Computed values

orthorhombic BaSi2 (space group Pnma) | HSE06 hybrid DFT | theoretical least direct gap 1.41 eV | theoretical band gap with spin-orbit coupling 1.28 eV; vs measured: band gap = 1.3 eV (orthorhombic, BaSi2 type, 300 K, indirect; one of two listed values); BaSi2 (Pnma): smallest direct gap = 1.39 eV (film, 500 nm, 295 K, direct absorption edge from photocurrent spectrum)
Cs3La2YO6 (space group C2/m) | r2SCAN meta-GGA | volume 20.3 Å³/atom